Simulation summary

Q: What does r2SCAN meta-GGA give for CaGa2S2Te2 [C2]?
A: The density is 4.063 g/cm3, the avg. NN distance r_NN is 2.445 angstrom, the unit-cell edge length a is 9.112 angstrom, the cell length b is 9.773 angstrom, the cell parameter along the c axis is 6.112 angstrom and the β (conventional cell) is 131.5 deg.

In the lab, Na3SbSe4 (I-43m) shows a = 7.48 Å (powder XRD).
Task: estimate the HSE06 hybrid DFT result for cubic Na3SbSe4.
Answer: density 3.979 g/cm3, avg. NN distance r_NN 2.704 angstrom, unit-cell edge length a 7.506 angstrom and mean bond length between the Sb site and its 4 nearest neighbours 2.479 angstrom

Q: What does HSE06 hybrid DFT give for monoclinic InGaPSb [Cc]?
A: The density is 5.195 g/cm3, the avg. NN distance r_NN is 2.502 angstrom, the unit-cell edge length a is 8.523 angstrom, the cell length b is 8.522 angstrom, the cell parameter along the c axis is 7.261 angstrom and the β (conventional cell) is 125.1 deg.

Measurements on BaSi2 (orthorhombic BaSi2 type, Pnma) find a density of 3.54 g/cm³.
Task: estimate the r2SCAN meta-GGA result for hexagonal BaSi2 [P63/mmc].
Answer: density 4.231 g/cm3, avg. NN distance r_NN 2.721 angstrom, unit-cell edge length a 4.036 angstrom, cell parameter along the c axis 10.77 angstrom and mean bond length between the Ba site and its 12 nearest neighbours 3.567 angstrom

Q: What does DFT (PBEsol) give for orthorhombic In2Ge2Ga2Te5Se [Amm2]?
A: The density is 6.563 g/cm3, the avg. NN distance r_NN is 2.857 angstrom, the unit-cell edge length a is 5.931 angstrom, the cell length b is 5.916 angstrom, the cell parameter along the c axis is 17.76 angstrom and the average distance between Te and its 5 nearest neighbours is 2.955 angstrom.

In the lab, RbAlSiO4 (Pna21) shows a density of 3.14 g/cm³.
Q: What does r2SCAN meta-GGA give for RbAlSiO4 [I-4]?
A: The density is 2.963 g/cm3, the avg. NN distance r_NN is 1.838 angstrom, the unit-cell edge length a is 5.450 angstrom, the cell parameter along the c axis is 7.717 angstrom and the mean bond length between the Rb site and its 4 nearest neighbours is 3.048 angstrom.

Q: What does r2SCAN meta-GGA give for hexagonal NbPtGe [P63mc]?
A: The density is 12.28 g/cm3, the avg. NN distance r_NN is 2.616 angstrom, the unit-cell edge length a is 4.334 angstrom, the cell parameter along the c axis is 5.996 angstrom and the mean bond length between the Nb site and its 14 nearest neighbours is 2.934 angstrom.

Q: What does r2SCAN meta-GGA give for BeCu2PbTe4 [I-4]?
A: The density is 6.361 g/cm3, the avg. NN distance r_NN is 2.556 angstrom, the unit-cell edge length a is 6.060 angstrom, the cell parameter along the c axis is 12.14 angstrom and the mean bond length between the Pb site and its 4 nearest neighbours is 2.914 angstrom.